baddeleyite-type hafnia, +2.4% uniaxial deformation along [010], cell otherwise fixed; HSE06+D3(BJ); theoretical energy gap 5.63 eV [observed: unstrained HfO2 (monoclinic, P21/c): band gap = 5.8 eV]
rhombohedral Al3GaInAs5 [#160], ε_biax = +0.75% in the (0001) plane; HSEsol; theoretical energy gap 0.99 eV
ZrSe2 (zirconium diselenide), isolated sheet; DFT (PBE); theoretical energy gap 0.38 eV
monoclinic SnHfS2Se2 [#6]; DFT (LDA); theoretical energy gap 0.00 eV
cubic AgMn [#221], fixed CdAg cell; DFT (PBEsol); theoretical energy gap 0.00 eV
monoclinic Al3Ga2InN6 [#8], under uniaxial strain of +1.5% in the [100] direction; GW (G0W0 from PBEsol); theoretical energy gap 3.56 eV
trigonal ordered Cd0.5Zn0.5S [#156]; DFT (PBE); theoretical energy gap 1.37 eV
MnMgBr4, isolated sheet; HSE03; theoretical energy gap 4.10 eV
trigonal ordered Mg0.25Zn0.75S [#156]; DFT (PBE); theoretical energy gap 2.22 eV [observed: Mg0.25Zn0.75S (alloy, P63mc): band gap = 3.95 eV (film, 300 K, optical transmission)]
trigonal In4Cu7Ni [#164]; WC; theoretical energy gap 0.00 eV
orthorhombic Pt2Si (diplatinum silicide) [#58]; AM05; theoretical energy gap 0.00 eV
K2NaAsCl6 [Fm-3m], at 2 GPa; HSE06@PBE; theoretical energy gap 4.02 eV
hexagonal lanthana [#164], under uniaxial strain of -1% in the [1-100] direction; DFT (PBE); theoretical energy gap 3.81 eV [observed: unstrained La2O3 (hexagonal, P-3m1): band gap = 5.8 eV]
SiGe [Pmna]; GW (G0W0 from PBE); theoretical energy gap 0.89 eV [observed: Si0.5Ge0.5 (alloy, amorphous): optical gap = 1.43 eV (film, hydrogenated a-Si,Ge:H, about 50 at.% Ge, magnetron sputtered, Tauc plot)]
6H-silicon carbide, ε_biax = +4.5% in the (0001) plane; DFT (PBEsol); theoretical energy gap 1.59 eV [observed: unstrained SiC (6H, P63mc): band gap = 3.0 eV (300 K)]
NiCu [Pm-3m]; DFT (r2SCAN); theoretical energy gap 0.00 eV